First-principles data

Calculations on cobalt phosphosulfide in Pmn2₁ with MS2 (remark: doubtful) yield a mean electron effective mass of 0.84 m_e.
Calculations on BaNbO₈P₂ in C2/m (uniaxial [100] strain of +0.75%) with DFT-r2SCAN (remark: without LO-TO splitting) yield a highest zone-center phonon frequency of 1182 cm-1.
Calculations on Pb3Sn3S2Se4 in P-3m1 with LAK (remark: doubtful: the gap is so narrow that the bands may be inverted) yield a mean electron effective mass of 0.14 m_e.
Calculations on Re2SSeTe2 in P3m1 with r²SCAN+D3(BJ) (remark: doubtful) yield a net magnetic moment of 0.22 μB/atom.
With HISS, we obtain for Au3Zn in P4/mmm (remark: without LO-TO splitting) a highest zone-center phonon frequency of 169 cm-1.
With DFT-PBEsol, we obtain for B20 GeRu (uniaxial [110] strain of +0.5%) (remark: doubtful: the gap is so narrow that the bands may be crossed or inverted) a calculated smallest direct gap of 0.244 eV. Measurements on unstrained GeRu (B20 cubic, P213) find a band gap of 0.15 eV (ceramic, electrical resistivity).
With mBEEF, we obtain for ordered Ti₂Mo₀.₅W₀.₅C₂ in Pm (under biaxial strain of +1.5% in the (001) plane) a density of states within about 0.2 eV of the Fermi level of 0.316 states/eV per atom.
Calculations on KNaMg2Si4O10F2 in C2/m with DFT-r2SCAN yield a lowest optical phonon at the zone centre (negative if imaginary) of 75.08 cm⁻¹.
With DFT (LDA), we obtain for aluminum niobate in Cmmm (uniaxial [100] strain of +1.5%) a calculated smallest direct gap of 1.366 eV.
With DFT (LDA), we obtain for strontium phosphide in C2/m (remark: doubtful: it includes the strain energy of another functional's geometry) a formation energy of -1.10 eV/atom. Experimentally, Sr3P2 (phase not stated) has a formation enthalpy of -152 kcal/mol, or -1.32 eV/atom (298 K).
With r²SCAN+rVV10, we obtain for Zn3STe2 in Imm2 a mean electron effective mass of 0.14 m_e.
With DFT-HSE06, we obtain for cubic perovskite KTO (uniaxial [001] strain of +2.4%) a calculated band gap of 3.48 eV. As measured, unstrained KTaO3 (perovskite, Pm-3m) has a band gap of 3.6 eV.